First-principles data

CaCoB3O7 in Cmme was studied in PBE+U, where its heat of formation equals -2.7 eV per atom.
Nb3HfO8 in C222 was studied in DFT (PBEsol), where its calculated VBM–CBM gap equals 0.0 eV.
Within DFT (PBE), VNbC2 in P4/mmm (in the ZrNbC2 lattice) is found to have a single-crystal elastic constant C13 of 64.67 GPa, a single-crystal elastic constant C33 of 288.8 GPa, a single-crystal elastic constant C44 of 139.8 GPa, a Hill-averaged Poisson ratio of 0.150, a longitudinal wave velocity of the polycrystalline aggregate of 7.249 km s⁻¹ and a transverse acoustic velocity v_T in polycrystalline form of 4.652 km s⁻¹.
Within HSEsol, a two-dimensional structure of Hf4TiSnS12 is found to have a calculated lowest direct band-gap energy E_dir of 1.258 eV.
B1 TaC was studied in r2SCAN+rVV10, where its bulk elastic modulus equals 344 GPa. In the lab, it shows a bulk modulus of 330 GPa.
Within HSE06@PBE, wurtzite AlSb in P63mc (+2.4% biaxial strain in the (0001) plane, other dimensions held) is found to have a calculated VBM–CBM gap of 1.3 eV. In the lab, unstrained AlSb (zincblende, F-43m) shows a band gap of 1.62 eV.
Within hybrid DFT (HSE06), diamond cubic Si is found to have a calculated lowest direct band-gap energy E_dir of 3.327 eV. Experimentally, Si (Fd-3m) has a smallest direct gap of 3.4 eV (300 K).
Within mBJ, Hf3SiO8 in C2/m is found to have a calculated lowest direct band-gap energy E_dir of 4.382 eV.
chalcopyrite MgSiN2 in I-42d (at 2.5 gigapascals) was studied in DFT (PBE), where its calculated VBM–CBM gap equals 3.5 eV. In the lab, MgSiN2 (Pna21) at ambient pressure shows a band gap of 5.6 eV (X-ray emission and absorption).
Within DFT-LDA, Suzuki phase Na6MnCl8 (remark: doubtful) is found to have a conduction-band effective mass of 7.89 m0.
Li2CdSnS4 in Pmn2_1 ((010) biaxial strain, ε = -1.5%) was studied in DFT (PBEsol), where its reciprocal of the direction-averaged inverse hole effective mass equals 0.646 m0.
GaAlO3 in R-3c was studied in DFT (PBEsol), where its calculated lowest direct band-gap energy E_dir equals 3.051 eV. Measurements on GaAlO3 (alloy, R-3c) find a band gap of 6.45 eV (film, XPS energy-loss onset).
Within DFT (PBEsol), Ga7AlP3As5 in Cm is found to have a calculated lowest direct band-gap energy E_dir of 0.906 eV.
Within DFT (PBE), PbMg3S4 in R3m is found to have a mean atomic volume of 26 Å³/atom.
Cd2SeTe in R3m ((0001) biaxial strain, ε = -2.4%) was studied in bond-order (force field) (remark: without LO-TO splitting), where its highest optical phonon frequency at Γ equals 221 1/cm.
Pb4SnSe5 in I4/mmm (+1.5% [100]/[001] shear strain) was studied in DFT-LDA, where its calculated VBM–CBM gap equals 0.0 eV.
Within PET-OMAD-S (machine-learned potential), Sn2AuIn in Fm-3m is found to have a heat of formation of 0.0 eV per atom.
Within PBEsol+SOC, a two-dimensional structure of GeIn2Te4 (in the GeBi2Te4 lattice) (remark: doubtful) is found to have a mean density of states in a window of roughly ±0.2 eV centred on E_F of 0.219 states/eV per atom.
O3-NaNiO2 in R-3m was studied in DFT (PBEsol), where its mean atomic volume equals 10 Å³/atom. In experiments on NaNiO2 (C2/m), the volume is 9.98 Å³/atom (diffraction).
Within DFT (PBEsol), ScGa2AlO6 in R3 is found to have a reciprocal of the direction-averaged inverse hole effective mass of 2.088 m0, an isotropic shear modulus μ (Hill approximation) of 95.39 GPa, a Young's modulus E in the Hill approximation of 248.4 GPa, a single-crystal elastic constant C11 of 374.4 GPa and a single-crystal elastic constant C12 of 176.0 GPa.
Within DFT (PBE), HfSn3S8 in P-4m2 (remark: doubtful: it includes the strain energy of another functional's geometry) is found to have a heat of formation of -0.4 eV per atom.
LiBiF4 in R-3m was studied in PET-MAD-S 1.6+D3(BJ) (machine-learned potential), where its bulk elastic modulus equals 52 GPa.
TiMo in Cmmm was studied in DFT (r2SCAN), where its mean atomic volume equals 16 Å³/atom.
ε-Cu3Sn in Pmmn was studied in SevenNet-l3i5 (machine-learned potential), where its mean atomic volume equals 14 Å³/atom. Experiment gives Cu3Sn (Pmmn) a volume of 14.05 Å³/atom (diffraction).